DFT results

| Formula | Space group | System | Functional | Remark | Result | measured |
|---|---|---|---|---|---|---|
| Cd2SeTe | R3m | +3% biaxial strain in the (0001) plane | PBEsol | - | volume 32.2 A^3/atom | - |
| δ-Ni2Al3 | #164 | ε_[0001] = +1.6%, uniaxial | PBE | - | unit-cell parameter a 4.030 Å; lattice parameter c 4.985 Å; density 4.697 g cm⁻³; mean nearest-neighbour (NN) spacing 2.458 Å; shortest Ni–neighbor distance in the first coordination shell 2.440 Å; distance from Ni to its farthest first-shell neighbor 2.751 Å | unstrained Ni2Al3 (hexagonal, P-3m1): a = 4.028, c = 4.891 Å, density 4.76 g/cm³ |
| tetragonal ordered Ga0.5Al0.5Sb | #115 | - | PBE | - | bulk elastic modulus 47 GPa | - |
| tetragonal silica | #92 | at 4 GPa | PBE | - | calculated E_g 5.68 eV | SiO2 (amorphous, fused silica) at ambient pressure: band gap 9.0 eV (298 K) |
| SiC | Imm2 | - | PET-MAD-S 1.6 (machine-learned potential) | - | volume 10.6 A^3/atom | SiC (24-layer polytype, R3m): volume 10.37 Å³/atom (diffraction) |
| SnGeSTe | R3m | - | CHGNet 0.3.0 (machine-learned potential) | without LO-TO splitting | ω_max(Γ) 151 cm-1 | - |
| rhombohedral Cu2Cd3P10 (copper cadmium phosphide) | #160 | ε_[1-100] = -0.5%, uniaxial | PBEsol | - | average transverse strain 0.131 % | - |
| hexagonal HfWS2Te2 | #187 | -2% isotropic strain within the (0001) plane | rev-vdW-DF2 | - | unit-cell parameter a 3.455 Å; lattice parameter c 13.24 Å; density 8.268 g cm⁻³; mean nearest-neighbour (NN) spacing 2.641 Å; shortest Hf–neighbor distance in the first coordination shell 2.547 Å; distance from Hf to its farthest first-shell neighbor 2.547 Å | - |
| orthorhombic TaCu3Se2S2 | #35 | - | r2SCAN | - | formation energy -0.67 eV/atom | - |
| Sr2PtSO6 | C2/m | - | SevenNet-l3i5 (machine-learned potential) | - | lowest optical-branch frequency at the BZ center (negative for an imaginary mode) 98.33 cm-1 | - |
| trigonal ordered In2Se0.5S0.5 | #156 | - | LDA | doubtful: it includes the strain energy of another functional's geometry | formation energy -0.30 eV/atom | - |
| rhombohedral PbSiAs2 | #160 | - | r2SCAN+rVV10 | - | calculated lowest direct band-gap energy E_dir 0.476 eV | - |